Simulation summary

compound & symmetry & system & observed & theory & result \\
\hline
InBr₃ & C2/m & - & formation enthalpy = -428.9 kJ/mol, or -1.111 eV/atom (298 K) & PBE & ΔE_f -0.8 eV per atom \\
CuAu-I-type PtMn & - & - & - & PBE+D3 & ΔE_f -0.4 eV per atom \\
Magnéli phase V₄O₇ & - & - & Debye temperature = 729 K & rev-vdW-DF2 & longitudinal velocity of sound 8.30 km s⁻¹; S-wave velocity V_S 4.32 km s⁻¹; Θ_D 664 K \\
Bi₂Mg₂Ca & P3̄m1 & - & volume = 29.76 Å³/atom (diffraction) & BLYP & volume 32 Å³ per atom \\
TiCu₃LiS₄ & P4̄3m & using the r²SCAN-relaxed structure & - & DD-r2SCANH with spin-orbit coupling & computed direct gap E_g^dir 3.23 eV \\
WOCl₄ & I4 & - & - & r2SCAN0 & computed direct gap E_g^dir 4.10 eV \\
β-Cs₂SO₄ & - & - & - & r2SCAN0 & computed E_g 8.3 eV \\
InSb₂Se₄Br & C2/m & - & volume = 27.35 Å³/atom (293 K, diffraction) & r2SCAN+rVV10 & volume 28 Å³ per atom \\
CrLiGe₂O₆ & P2₁/c & - & - & optB86b-vdW & elastic stiffness c33 168 GPa; elastic stiffness c44 56.7 GPa; elastic stiffness c66 64.0 GPa \\
Al₂ZnO₄ spinel & Fd3̄m & - & C44 = 139 GPa (spinel, single crystal, 298 K, Brillouin scattering) & PBE+D3 & elastic stiffness c33 282 GPa; elastic stiffness c44 139 GPa; elastic stiffness c66 139 GPa \\
EuO & Fm-3m & - & formation enthalpy = -592 kJ/mol, or -3.068 eV/atom (298 K) & PBE0 & ΔE_f -2.8 eV per atom \\
NaBrO3 & P213 & - & shear modulus = 16.69 GPa (cubic, single crystal, 300 K, Hill average of single-crystal constants, adiabatic, ultrasonic pulse), Poisson's ratio = 0.265 (cubic, single crystal, 298 K, Hill average of single-crystal constants, adiabatic, ultrasonic pulse), C11 = 55.78 GPa (298 K, ultrasonic pulse superposition), C12 = 19.1 GPa (cubic, single crystal, 298 K) & LAK & modulus of elasticity in shear (isotropic) 20.6 GPa; aggregate Young's modulus 52.7 GPa; orientation-averaged Poisson's ratio 0.276; elastic stiffness c11 72.8 GPa; elastic stiffness c12 22.4 GPa; elastic stiffness c13 22.4 GPa \\
PbBiO2Cl & Cmcm & on the r2SCAN structure & optical gap = 2.45 eV (at an unstated temperature, by diffuse reflectance, on a powder) & DD-r2SCANH with spin-orbit coupling & computed E_g 3.5 eV \\
A15 Nb3Ge & Pm-3n & - & - & r2SCANh & net magnetic moment μ 0.2 μB/atom \\
antifluorite Be₂B & - & - & bulk modulus = 126 GPa (ceramic, ultrasonic velocity) & LAK & bulk modulus B 150 GPa \\
orthorhombic ZnSb & Pbca & - & band gap = 0.5 eV (298 K) & HSE06 & computed E_g 0.6 eV \\
corundum-type Ta₂Mg₄O₉ & - & - & - & HSE06 & optical permittivity ε_opt 3.46 \\
C14 Laves phase NbFe2 & P63/mmc & - & - & r2SCAN+D3 & volume 14 Å³ per atom \\
orthorhombic GaLaO₃ & Pnma & - & a = 3.875 Å (perovskite, on the paper's own axes) & PBE & lattice parameter a 5.590 Å; lattice parameter b 7.884 Å; lattice parameter c 5.561 Å \\
In₅RhCe & P4/mmm & - & - & optB88-vdW & net magnetic moment μ 0.1 μB/atom \\
Ba₂B₆O₁₃H₄ & P2₁ & - & - & r2SCAN+D3 & lattice parameter a 6.800 Å; lattice parameter b 8.696 Å; lattice parameter c 8.424 Å; lattice parameter β 100.59 ° \\
PtTe & R3̄m & - & - & OFR2 & ΔE_f -0.4 eV per atom \\
C15 ZrFe2 & Fd-3m & - & formation enthalpy = -75 kJ/mol & HSE06 & ΔE_f -0.1 eV per atom \\
TlTaS3 & Pnma & - & - & rVV10 & ΔE_f -0.9 eV per atom \\
Y3Ga5O12 & Ia-3d & - & bulk modulus = 175 GPa (garnet, single crystal, from measured elastic constants, Brillouin scattering) & PET-MAD, Reuss's bound at 300 K, on a structure that the potential relaxed and DFT didn't & bulk modulus B 163 GPa \\
K3GdF6 & P21/c & - & - & r2SCAN+rVV10 & ΔE_f -3.6 eV per atom \\
Cs₂TeI₆ & Fm3̄m & - & a = 11.709 Å (300 K, time-of-flight neutron powder diffraction) & PBEsol & lattice parameter a 11.601 Å \\
Ho₂Ba₃P₄S₁₆ & Pbcn & - & volume = 24.58 Å³/atom (293 K, diffraction) & r2SCAN0 & volume 25 Å³ per atom \\
Nb₂Rb₃AsSe₁₁ & Cc & - & - & MS2 & lattice parameter a 15.133 Å; lattice parameter b 13.594 Å; lattice parameter c 10.086 Å; lattice parameter β 98.78 ° \\
Pb4V2O4(Se2O5)(SeO3)4 & Fdd2 & - & a = 12.215, b = 25.029 Å (single crystal, 296 K, single-crystal X-ray diffraction, on the paper's own axes) & PBEsol & lattice parameter a 12.205 Å; lattice parameter b 24.957 Å; lattice parameter c 13.047 Å \\
chalcopyrite FeAgSe₂ & I4̄2d & - & - & r2SCAN0 & computed direct gap E_g^dir 2.85 eV \\
γ-CuBr & F-43m & - & volume = 23.03 Å³/atom (diffraction) & PBE & volume 23 Å³ per atom \\